Simulation summary

anatase TiO2 (No. 141), under biaxial strain of -1.6% in the (100) plane by DFT-PBE → calculated energy gap 2.07 eV [experimental value: unstrained TiO2 (anatase, I41/amd): band gap = 3.2 eV (bulk value)]
ordered Ba0.5Sr0.5Zr0.5Ti0.5O3 (No. 82) by DFT-PBEsol → theoretical density 5.772 g cm⁻³, mean distance to the closest neighbouring atom 2.134 Å, lattice parameter a 5.708 Å, c lattice constant 8.123 Å, ⟨d⟩ from the Zr site to its 6 NNs 2.088 Å
Al5 Ta3 (No. 47), under biaxial strain of +1.2% in the (010) plane by DFT-PBE → density of electronic states g(E) within roughly 0.2 eV on either side of the Fermi level 0.483 states/eV per atom, ΔE vs. the undeformed cell 2.951 meV atom⁻¹, average in-plane stress (σ_xx + σ_yy)/2 (tensile > 0) 2.428 GPa
Co1 Ni6 Pt1 (No. 123) by DFT-PBEsol → density of electronic states g(E) within roughly 0.2 eV on either side of the Fermi level 1.528 states/eV per atom, spin polarization around the Fermi energy -72.46 %, largest atomic spin magnetic moment 1.828 μ_B
Be1 Cd1 Se3 Zn1 (No. 156) by DFT-PBEsol (remark: doubtful) → ε(0) 10.2
Bi1 Sb3 Se1 Te5 (No. 44), under biaxial strain of +1.5% in the (001) plane, other dimensions fixed by DFT-PBEsol → density of electronic states g(E) within roughly 0.2 eV on either side of the Fermi level 0.585 states/eV per atom, ΔE vs. the undeformed cell 4.837 meV atom⁻¹, average in-plane stress (σ_xx + σ_yy)/2 (tensile > 0) 1.637 GPa
Cd3 S1 Se2 (No. 164) by DFT-PBEsol → calculated energy gap 0.00 eV
CsO (Immm), at 2 GPa by PET-MAD-S 1.6 (machine-learned potential) → lowest zone-center optical phonon frequency (negative if imaginary) 78.27 cm^-1
ordered In1.5Ga0.5O3 (No. 146), under biaxial strain of -2.4% in the (11-20) plane by DFT-PBEsol → c lattice constant 13.88 Å, theoretical density 7.309 g cm⁻³, mean distance to the closest neighbouring atom 2.026 Å, shortest In nearest-neighbour distance 2.085 Å, distance from In to its farthest first-shell neighbor 2.288 Å, relative change in the (11-20) interplanar spacing 2.168 %
Cl6 K2 Ta1 (No. 225), +3% [110] uniaxial strain, lateral dimensions fixed by DFT-PBEsol → density of electronic states g(E) within roughly 0.2 eV on either side of the Fermi level 0.806 states/eV per atom, ΔE vs. the undeformed cell 0.785 meV atom⁻¹, uniaxial stress (tension positive) 0.732 GPa
ferroelectric LiNbO3 (No. 161), under biaxial strain of -3% in the (0001) plane by HSE06@PBE → calculated direct band gap 5.532 eV [experimental value: unstrained LiNbO3 (R3c): smallest direct gap = 3.9 eV (single crystal, 298 K, direct transition)]
C2 Ge1 Ti1 (No. 186) by DFT-PBEsol → average volume per atom 12.4 A^3/atom
WC-type VN by DFT-PBE (remark: doubtful) → density of electronic states g(E) within roughly 0.2 eV on either side of the Fermi level 0.146 states/eV per atom
N1 W1 (No. 186) by DFT-PBE (remark: without LO-TO splitting) → highest phonon wavenumber at q = 0 (without LO–TO splitting) 712 cm^-1
B2 NiAl (Pm-3m), on the lattice of NiMn by DFT-PBE (remark: without LO-TO splitting) → highest phonon wavenumber at q = 0 (without LO–TO splitting) 268 cm^-1
Fe1 Ni1 (No. 187) by DFT-PBEsol → heat of formation 0.02 eV/atom
O2 Pd1 (No. 141) by DFT (LDA) (remark: doubtful: it includes the strain energy of another functional's geometry) → energy difference ΔE vs. the rutile-type polymorph 183.1 meV atom⁻¹
K4GaTaCl12 (R-3m) by PET-MAD-S 1.6 (machine-learned potential) → average volume per atom 27.7 A^3/atom
InTe (I4/mcm) by DFT-PBEsol → average volume per atom 30.5 A^3/atom [experimental value: InTe (Fm-3m): volume = 29.22 Å³/atom (diffraction)]
C1 Nb1 V1 (No. 156) by DFT-PBEsol → ρ_0 × λ (∥ c) 18.17 10⁻¹⁶ Ω m²
hcp Co, under biaxial strain of -3% in the (0001) plane by MEAM (force field) → lowest zone-center optical phonon frequency (negative if imaginary) 151.9 cm^-1
Al1 Ga1 In1 Sb3 (No. 156) by r²SCAN+D3(BJ) → lowest zone-center optical phonon frequency (negative if imaginary) 16.24 cm^-1
Hf1 S4 W1 (No. 187) by PBE+D3(BJ) → average volume per atom 19.3 A^3/atom
Cu6 Mo1 Nb1 (No. 187), pressure: 8 GPa by DFT-PBEsol → density of electronic states g(E) within roughly 0.2 eV on either side of the Fermi level 0.855 states/eV per atom